Simulation summary

Formula	Symmetry	Case	expt.	Theory	Remark	Result
ScAuCu	Cmcm	-	-	r2SCAN	-	crystallographic density D$_x$ 9.804 g/cm3; avg. NN distance r$_{NN}$ 2.691 angstrom; a-axis lattice constant 4.287 angstrom; b 9.223 angstrom; c 5.234 angstrom; Au-site bond length averaged over the 11 nearest neighbours 2.829 angstrom
B1 SrSe	-	-	volume = 30.23 Å³/atom (diffraction)	LDA+SOC	-	volume per atom 28.9 Å³ per atom
Sr4ZnCdBi4	Cm	+1.2% biaxial strain in the (001) plane	-	PBE0	-	volume per atom 35.2 Å³ per atom
MgCs$_2$H$_4$	I4/mmm	ε$_{biax}$ = +1.2% in the (100) plane	-	PBEsol	-	energy difference ΔE with respect to the unstrained lattice 0.592 meV/atom; direction-averaged in-plane stress σ$_{ip}$ (positive for tension) 0.410 GPa
TiTa$_2$N$_3$	Cm	-	-	r2SCAN	-	crystallographic density D$_x$ 11.99 g/cm3; avg. NN distance r$_{NN}$ 2.184 angstrom; a-axis lattice constant 7.577 angstrom; b 2.925 angstrom; c 5.789 angstrom; angle between the a and c axes of the conventional cell 102.8 degrees
AlGa$_2$InAs$_4$	Pmm2	+1.6% biaxial strain parallel to (001), zero out-of-plane strain	-	PBEsol	-	theoretical lowest direct band-gap energy E$_{dir}$ 0.251 eV
Al8As5Sb3	R3m	-	-	PBEsol	-	volume per atom 25.1 Å³ per atom
ZrHf$_2$S$_4$Se$_2$	Cm	-	-	rVV10	-	reciprocal of the direction-averaged inverse hole effective mass 0.628 m₀; Voigt–Reuss–Hill shear modulus 23.88 GPa; Hill Young's modulus E$_H$ 59.11 GPa; maximum phonon frequency at Γ (simulation cell) 300.0 cm-1; mixing energy relative to Hf$_3$S$_4$Se$_2$ and Zr$_3$S$_4$Se$_2$ in the P31m structure 0.305 meV/atom; Poisson's ratio (Voigt–Reuss–Hill average) 0.237
CuCrTe$_4$	P2/m	+3% biaxial strain parallel to (100), zero out-of-plane strain	-	HSEsol	-	theoretical energy band gap 0.00 eV
B$_2$NP	Pmc2$_1$	-	-	PET-OMat-S (machine-learned potential)	-	B$_0$ 223 GPa
Ni$_5$Ta	Cmmm	-2.25% biaxial strain parallel to (001), zero out-of-plane strain	-	r2SCAN	-	avg. NN distance r$_{NN}$ 2.443 angstrom; minimum first-shell distance around Ta 2.475 angstrom; longest Ta bond length in the first coordination shell 2.533 angstrom
YAlO3	R-3	-	YAlO3 (orthorhombic, Pnma): refractive index = 1.938 (single crystal, at 589 nm, birefringent)	HSE06+BSE	-	E$_b$^exc of the direct-exciton ground state 0.799 eV; E$_{opt}$ (first bright exciton) 5.706 eV; real part of the complex refractive index at 589 nm with excitonic effects 2.023
GaTi$_6$Si	Pm$\bar{3}$	-	-	PET-OMat-S (machine-learned potential)	-	Voigt–Reuss–Hill shear modulus 53.14 GPa; Hill Young's modulus E$_H$ 138.1 GPa; elastic stiffness coefficient c$_{11}$ 204.0 GPa; elastic stiffness coefficient c$_{12}$ 69.97 GPa; elastic stiffness coefficient c$_{44}$ 45.48 GPa; Poisson's ratio (Voigt–Reuss–Hill average) 0.299
Li2ThBr6	P-31m	-	-	SCAN	-	theoretical energy band gap 4.47 eV
Zn$_3$Ag$_6$AuCd$_2$	C2/m	-	-	HSE06	-	theoretical energy band gap 0.00 eV
Mg$_2$B$_2$C	C2/m	-	-	MS1	doubtful	volume per atom 13.4 Å³ per atom